Simulation summary

Calculations on Sn on the In site (Sn$_{\mathrm{In}}$) (11-fold site) in Pd$_2$In$_3$ [P$\bar{3}$m1, #164] (1/18 substitution) with GGA-PBE yield a substitution energy of 0.08 eV.
Calculations on a neutral Zr-site vacancy (V$_{\mathrm{Zr}}$) (4-fold site) in HfZr$_2$SiO$_8$ [I$\bar{4}$, #82] (24-atom simulation cell, with respect to the elemental phases) with MACE-MPA-0 (machine-learned potential) yield an energy of formation of 15.01 eV.
With PW91, we obtain for tetragonal PbTiO$_3$ [P4mm, #99] a computed largest energy gap near the Fermi level of 1.727 eV and a computed energy of the lowest unoccupied state relative to the highest occupied state of 1.727 eV.
Calculations on MoCrAl [I4mm] with SevenNet-l3i5 (machine-learned potential) yield an elastic tensor component C$_{44}$ of 74.94 GPa, a Poisson's ratio ν$_H$ in the Hill approximation of 0.347, a polycrystalline P-wave velocity of 5.979 km s⁻¹, an aggregate shear-wave velocity V$_S$ of 2.890 km s⁻¹ and a Θ$_D$ (elastic) of 401.7 K.
With GFN1-xTB (tight binding), we obtain for TiPtSe$_4$ [P$\bar{3}$m1, #164] a D(E) averaged from about 0.4 eV below to about 0.4 eV above E$_F$ of 0.710 states/eV per atom.
Calculations on a (11$\bar{2}$0)-oriented Al$_2$PSb surface [P3m1, #156] (4.1 Å thick layer) with WC yield a computed bandgap of 1.67 eV.
Calculations on the (110) surface of Ba2CaMoO6 [Fm-3m] (11.8 Å film) with PW91 yield a computed E$_g$^dir of 2.159 eV.
Calculations on Ga on the As site (Ga$_{\mathrm{As}}$) in CoAs [Pnma, #62] (1/16 substitution) with GGA-PBE yield a D(E) averaged from about 0.4 eV below to about 0.4 eV above E$_F$ of 0.537 states/eV per atom, a total spin moment per cell of 2.751 μ_B and a maximum spin magnetic moment on a single atom of 0.210 μ_B.
With rVV10, we obtain for a sheet of Hf$_2$S$_3$Se [Cm, #8] (2 monolayers) an electron affinity (EA) of 5.23 eV.
With r²SCAN, we obtain for ScZnAlO$_4$ [R3m, #160] a ΔH$_f$ of -3.01 eV atom⁻¹.
With GGA-PBE, we obtain for fcc Ag a D(E) averaged from about 0.2 eV below to about 0.2 eV above E$_F$ of 0.275 states/eV per atom and an average v$_F$ of 13.95 10⁵ m/s.
With GGA-PBEsol, we obtain for a (110) film of HgMgS2 (about 11 Å thick ({100} on the underlying cubic axes), with Be for the outermost Hg) a computed bandgap of 0.00 eV.
With r2SCAN+D3(BJ), we obtain for a neutral Te-site vacancy (V$_{\mathrm{Te}}$) (next to 3 Ti) in TiSnS$_2$Te$_2$ [P3m1, #156] (24-atom simulation cell, with respect to the elemental phases) an energy of formation of 2.29 eV.
Calculations on a sheet of GaS [P$\bar{6}$m2, #187] (1-layer slab) with revPBE yield an electron affinity (EA) of 3.58 eV.
With GGA-PBE, we obtain for the (010) surface of Pb2ZrTiO6 [Amm2] (4.0 Å film) an ionization potential of 4.94 eV.
Calculations on Ga$_2$Al$_2$As$_3$P [Fmm2, #42] with SevenNet-l3i5 (machine-learned potential) yield a bulk modulus K of 68 GPa.
Calculations on the (110) surface of zinc-blende AlAs [F-43m] (6.1 Å film) with SevenNet-0+D3(BJ) (machine-learned potential) yield a surface formation energy of 0.85 J m⁻².
Calculations on Sn$_3$SeTe$_2$ [P$\bar{3}$m1, #164] with GGA-PBEsol yield a V/N of 29.2 Å^3/atom.
When PbTe (Fm-3m) is measured, the shear modulus is 22 GPa (cubic, polycrystal, 293 K, isotropic average from single-crystal data), the Young's modulus is 56 GPa (cubic, 293 K, polycrystal average from single-crystal data), the C11 is 107.2 GPa (single crystal, 298 K, adiabatic), the C12 is 7.7 GPa (300 K), the C44 is 13 GPa (rock salt, 300 K) and the Poisson's ratio is 0.256 (isotropic average of measured elastic constants). Calculations on rocksalt PbTe with PET-OMAD-S (machine-learned potential) yield a shear modulus (VRH average) of 19.82 GPa, an E$_{Hill}$ of 50.95 GPa, an elastic tensor component C$_{11}$ of 114.9 GPa, an elastic tensor component C$_{12}$ of 1.93 GPa, an elastic tensor component C$_{44}$ of 8.03 GPa and a Poisson's ratio ν$_H$ in the Hill approximation of 0.285.
With GGA-PBEsol, we obtain for a neutral Hf-site vacancy (V$_{\mathrm{Hf}}$) in MgHfO$_3$ [R3c, #161] (40 atoms/cell) a mean outward relaxation of the nearest neighbours around the defect of 0.244 Å and a maximum atomic displacement in the host lattice of 0.355 Å.
Calculations on N on the O site (N$_{\mathrm{O}}$) (next to 3 Sn) in Zn$_2$Sn$_3$O$_8$ [P6$_3$mc, #186] (1/16 substitution) with HSEsol yield a computed largest energy gap near the Fermi level of 2.060 eV, a computed energy of the lowest unoccupied state relative to the highest occupied state of 2.060 eV, a total spin moment per cell of 1 μ_B and a maximum spin magnetic moment on a single atom of 0.565 μ_B.
With GGA-PBEsol, we obtain for a sheet of Sc$_2$Te$_3$ an electron affinity (EA) of 4.83 eV.
With GGA-PBEsol, we obtain for Cd$_5$ZnSe$_3$Te$_3$ [Cm, #8] a hole effective mass m$_h$* harmonically averaged over directions of 0.136 mₑ.
Calculations on Sb on the Si site (Sb$_{\mathrm{Si}}$) in H$_2$ZnSiO$_4$ [Pm, #6] (1/4 substitution) with GGA-PBEsol yield a computed largest energy gap near the Fermi level of 1.911 eV and a computed energy of the lowest unoccupied state relative to the highest occupied state of 0.000 eV.
Calculations on the (10-10) surface of 2H-CuGaO2 [P63/mmc] (12.7 Å film) with LDA yield an ionization potential of 5.34 eV.
With GGA-PBEsol, we obtain for a (11-20) film of ScB$_2$ (~11 Å thick, outermost Sc replaced by Hf) a workfunction of 4.11 eV.
Calculations on a neutral Nb-site vacancy (V$_{\mathrm{Nb}}$) in Ba$_2$CaPbNb$_4$O$_{12}$ [Fmmm, #69] (40 atoms/cell) with LDA yield a D(E) averaged from about 0.4 eV below to about 0.4 eV above E$_F$ of 0.157 states/eV per atom.
Calculations on a neutral O-site vacancy (V$_{\mathrm{O}}$) in ZrO$_2$ [Pbcn, #60] (Zr-rich case, periodic cell with 24 atoms) with GGA-PBE yield an energy of formation of 1.36 eV.
With revTPSS, we obtain for a (0 1 0)-oriented Sc$_3$InAlN$_5$ surface [Imm2, #44] (6.7 Å thick layer) an ionization potential of 3.88 eV.
Experiment gives In2O3 (Ia-3) an ionisation energy of 8.15 eV. Calculations on a (10$\bar{1}$1)-oriented corundum-type In$_2$O$_3$ surface (9.2 Å thick layer) with HSE06@PBE yield an ionization potential of 7.98 eV.
Calculations on the (100) surface of CaCdF4 [C2/m] (18.7 Å film) with HSE06@PBE yield an electron affinity (EA) of 3.25 eV.
With GGA-PBEsol, we obtain for a (0 0 1)-oriented Sn$_3$Ge surface [C2/c, #15] (6.0 Å thick layer) a workfunction of 4.30 eV.